* MoPt$_{2}$ (space group Immm), [010] axis strained uniaxially by -3%: MEAM (force field) volume per atom 14.8 Å³/atom [experimental value: unstrained MoPt2 (Immm): volume = 14.77 Å³/atom (diffraction)]
* RbIrSe$_{2}$ (space group R-3m): PBEsol (remark: doubtful: two programs disagree under PBEsol) lattice thermal conductivity κ$_{L}$ along c at 300 K 2.046 W/(m K)
* TlTaF$_{6}$ (space group Fm-3m): r2SCAN a 9.430 Å, calculated density 3.956 g/cm³, avg. NN distance r$_{NN}$ 2.020 Å
* NaSc2BiO6 (space group R3, No. 146): optPBE-vdW volume per atom 13.2 Å³/atom